First-principles data

LaScAl2O6 (lanthanum scandium aluminum oxide) (space group P4/mmm), P = 5 GPa | rev-vdW-DF2 | calculated band gap 1.93 eV
AuAlO2 (gold aluminum oxide) (space group P63/mmc), same cell size and shape as AuGaO2 | DFT-PBE | calculated band gap 0.56 eV
ordered InSe0.5S0.5 (space group P-6m2), under biaxial strain of +3% in the (0001) plane, other dimensions fixed | r2SCAN+D4 | calculated band gap 0.51 eV
GeTe (space group F-43m) | HSEsol | calculated band gap 0.00 eV [lab value: GeTe (R3m): optical gap 0.5 eV]
Cs2SeBrF6 (space group Fm-3m) | DFT-PBEsol | calculated band gap 0.00 eV
SnWO5 (tin tungsten oxide) (space group Pm), under +1.8% shear between [100] and [010] | DFT-PBE (remark: doubtful: the cells may differ in a second way, such as a distortion that only some of them made, so their differences needn't come from the stated change) | calculated band gap 0.77 eV
orthorhombic perovskite LaMnO3, -0.8% (001) biaxial strain | DFT-r2SCAN | calculated band gap 0.00 eV [lab value: unstrained LaMnO3 (orthorhombic perovskite, Pnma): optical gap 1.1 eV (approximate)]
Na3As-type Li3P, +0.5% (11-20) biaxial strain | GW (G0W0 from PBE) | calculated band gap 1.50 eV
Cd5HgS5Se (space group P3m1), P = 0.5 GPa | PBEsol0 | calculated band gap 1.91 eV
SnMoS4 (tin molybdenum sulfide) (space group P-6m2) | DFT-HSE06 | calculated band gap 0.46 eV
cubic BaZrO3, +2% [111] uniaxial strain, lateral dimensions fixed | HSE06@PBE | calculated band gap 4.93 eV [lab value: unstrained BaZrO3 (perovskite, Pm-3m): band gap 5.0 eV (powder, optical spectroscopy)]
ordered Mg0.5Zn0.5O (space group Pm), under +0.75% shear between [001] and [010] | HSE06@PBE | calculated band gap 3.44 eV [lab value: Mg0.5Zn0.5O (alloy): band gap 4.5 eV (film)]
2H-WSe2 | TASK | calculated band gap 1.36 eV [lab value: band gap 1.2 eV (layer-type)]
1T-HfSe2 (space group P-3m1) | GW (G0W0 from LDA) | calculated band gap 0.80 eV [lab value: band gap 1.13 eV (CdI2 type, indirect, optical absorption)]
ordered Sn0.5Ge0.5 (space group Fmmm), under +2.25% shear between [010] and [100] | MS2 | calculated band gap 0.00 eV
Ba2SrSn3O9 (barium strontium tin oxide) (space group Pm), same cell size and shape as Ba2SrTi3O9 | DFT-r2SCAN | calculated band gap 2.47 eV